When Cs$_{2}$Rb$_{2}$Li$_{2}$BiSb (Pm) is calculated with DFT-r2SCAN, the effective mass of electrons is 0.19 m0.

We ran DFT-PBEsol on SrMg$_{2}$P$_{2}$O$_{8}$ (R-3) and found that its effective mass of electrons is 0.43 m0.

We ran GFN1-xTB (tight binding) on GeSi$_{5}$ (P3m1) (at a pressure of 1 GPa) and found that its calculated direct band gap is 1.133 eV.

When Hg$_{2}$Zn$_{4}$SeTe$_{5}$ (P3m1) is calculated with DFT-PBEsol (remark: without LO-TO splitting), the highest optical phonon frequency at Γ is 217 1/cm.

We ran DFT-r2SCAN on LiAgSe (Cmme) and found that its directional harmonic mean hole mass ⟨1/m$_{h}$*⟩⁻¹ is 0.492 m0.

We ran DFT-r2SCAN on Al$_{3}$PBi$_{2}$ (P3m1) and found that its ΔH$_{f}$ is -0.13 eV atom⁻¹.

When SrAgZn$_{2}$Al (Imm2) is calculated with DFT (LDA), the density of states within about 0.2 eV of the Fermi energy is 0.526 states/eV per atom.

When SnCd2Zn2Te5 (R3m) is calculated with DFT-PBEsol, the mean atomic volume is 33.2 Å³/atom.

We ran DFT-HSE06 on Zr$_{4}$BN$_{3}$ (Pm-3m) and found that its ΔH$_{f}$ is -1.60 eV atom⁻¹.

We ran DFT (LDA) on CuCrSe2 (R3m) (at 15 GPa) and found that its mean atomic volume is 15.7 Å³/atom. As measured, CuCrSe2 (R3m) at ambient pressure has a volume of 18.89 Å³/atom (diffraction).

When Ba$_{3}$Mg$_{3}$AsP$_{2}$H$_{3}$ (R3) is calculated with DFT-PBEsol, the ΔH$_{f}$ is -0.84 eV atom⁻¹.

We ran DFT (LDA) on GaAlAs$_{2}$ (P2$_{1}$/m) and found that its calculated direct band gap is 0.297 eV.

When GaAlP$_{2}$ (P-4m2) (at a pressure of 6 GPa) is calculated with PET-MAD-S 1.6 (machine-learned potential), the lattice thermal conductivity (κ$_{xx}$ + κ$_{yy}$ + κ$_{zz}$)/3 at 300 K is 61.26 W m⁻¹ K⁻¹, the lattice thermal conductivity perpendicular to the c axis at 300 K is 65.26 W m⁻¹ K⁻¹, the κ$_{L}$,c(300 K) is 53.25 W m⁻¹ K⁻¹ and the average κ$_{L}$ at 300 K (isotopically pure) is 63.01 W m⁻¹ K⁻¹.

We ran DFT-r2SCAN on GeSi$_{2}$ (Imma) (remark: without LO-TO splitting) and found that its highest optical phonon frequency at Γ is 504 1/cm.

We ran BLYP on B11 TiAu (P4/nmm) and found that its calculated E$_{g}$ is 0.00 eV.

When AgCdAlSe3 (Cm) is calculated with r2SCAN+D3(BJ)-ATM, the mean atomic volume is 25.7 Å³/atom.